Crystal	Symmetry	System	Method	Remark	Result	experiment
Hf2RuAu	Fm-3m	on the lattice of Hf2RuCu	TM	-	calculated band gap 0.00 eV	-
RbNaCdF6	P312	-	PET-MAD-S 1.6 (machine-learned potential)	without LO-TO splitting	highest zone-center phonon 456 cm⁻¹	-
strontium metatantalate	P-31m	-	PET-OMat-S (machine-learned potential)	-	volume 14.9 Å³ per atom	SrTa2O6 (Pnma): volume 13.12 Å³/atom (diffraction)
WTi2S5Te	P3m1	using the WMo2S5Te cell parameters	rVV10+SOC	-	magnetic moment 0.06 μB per atom	-
CsCdTlCl6	P312	-	HLE17	doubtful	hole mass (harmonic mean over directions) 5.136 m_e	-
Ta2V2GeSi	P4mm	-	r2SCAN	-	volume 14.8 Å³ per atom	-
Ba2SrAl2As4	C2/m	using the Ba2CaAl2As4 cell parameters	HSE06	-	calculated smallest direct gap 0.803 eV	-
Zr2NiAl8	P4/mmm	-	MACE-MPA-0 (machine-learned potential)	-	volume 16.4 Å³ per atom	-